Simulation summary

Q: What does r²SCAN give for epsilon-NbN (space group P63/mmc) (remark: metallic, and in good metals electrons carry most of the heat)?
A: The Pugh's ratio B/G is 4.59, the longitudinal wave velocity is 6.64 km s⁻¹, the sound velocity v_T (shear mode) is 2.73 km s⁻¹, the average speed of sound is 3.09 km s⁻¹, the Debye temperature is 415 K and the minimum lattice thermal conductivity is 1.4 W/m·K.
In the lab, NbN (hexagonal epsilon-NbN, P63/mmc) shows a longitudinal speed of sound of 8.77 km/s (ceramic, 300 K, ultrasonic interferometry) and a transverse speed of sound of 4.91 km/s (ceramic, 300 K, ultrasonic interferometry). In the lab, NbN (phase not stated) shows a Debye temperature of 309 K.

Q: What does r²SCAN give for hexagonal Y3NiIr2Al3 (space group No. 189)?
A: The ΔH_f is -0.8 eV/atom.

Task: estimate the r²SCAN+rVV10 result for Y3IrTe2 (space group Immm).
Answer: elastic constant C11 117 GPa, elastic constant C12 32.6 GPa, elastic constant C13 56.3 GPa, elastic constant C22 151 GPa, elastic constant C23 41.9 GPa and elastic constant C33 101 GPa

Task: estimate the r²SCAN+rVV10 shifted to the HSE06 gap result for tetragonal Tl2HgSiTe4 (space group No. 121).
Answer: long-wavelength limit of the optical refractive index n_∞ 3.48, ε_∞ 12.1, 589 nm refractive index 4.06, birefringence Δn at long wavelengths 0.156, Δn at 589 nm 1.351 and photon energy at which the direct absorption coefficient reaches 1 μm⁻¹ 1.17 eV

Q: What does r²SCAN+rVV10 give for monoclinic La6SiAs2S3 (space group No. 12)?
A: The ρλ figure of merit along the worst transport axis is 27.7 ×10⁻¹⁶ Ω m².

Q: What does r²SCAN give for tetragonal Hf4Ru3Ir (space group No. 139)?
A: The interband ε_2 at 0.5 eV is 56, the interband ε_2 at 0.75 eV is 30, the interband ε_2 at 1 eV is 22, the interband ε_2 at 1.25 eV is 19, the interband ε_2 at 1.5 eV is 17 and the interband ε_2 at 2 eV is 19.

Q: What does r²SCAN give for monoclinic Ni3Pt4B2 (space group No. 12)?
A: The interband ε_2 at 0.5 eV is 106, the interband ε_2 at 0.75 eV is 70, the interband ε_2 at 1 eV is 48, the interband ε_2 at 1.25 eV is 36, the interband ε_2 at 1.5 eV is 30 and the interband ε_2 at 2 eV is 18.

Q: What does r²SCAN give for tetragonal Mg3Pd4Si (space group No. 139)?
A: The hyperbolic bandwidth is 0.00 eV and the mean imaginary dielectric constant ε₂ due to interband transitions at wavelengths of 800 to 2500 nm is 20.